| formula | symmetry | measured | method | result |
|---|---|---|---|---|
| B2 FeCo | Pm-3m | ordered moment 3.05 μB (ordered CsCl type, for Fe, approximate), saturation magnetisation 2.433 T (wairauite) | r²SCAN | largest atomic moment 3.09 μB; magnetisation 2.46 T; size of the spin polarisation at Fermi level 18 %; lead of parallel spins over the best other order 338.8 meV per magnetic atom |
| Lu3AlO6(11-23) surface | R-3 | - | GGA-PBEsol | surface energy 1.40 J/m2 |
| ordered Mg0.25Cd0.25Zn0.5Se | I-42m | - | AFQMC on the volume (against r2SCAN) | correction by AFQMC to the volume -1.1 % |
| sodium indate | R-3m | band gap 3.9 eV (powder) | HSE | calculated least direct gap 3.69 eV |
| Ta4Fe2N | Fd-3m | - | r²SCAN | shear modulus 134 GPa; Young's modulus 339 GPa |
| MgAl2SiN4 | Pmn21 | - | diffusion Monte Carlo on cohesion (with LDA's fixed nodes) | cohesive energy by diffusion Monte Carlo 5.59 eV per atom |
| TaRuBe4 | F-43m | - | r²SCAN | formation energy -0.45 eV/atom |
| perovskite manganese(II) titanate | - | MnTiO3 (R-3): volume 10.89 Å³/atom (diffraction) | r2SCAN+U | volume 10.3 Å³/atom |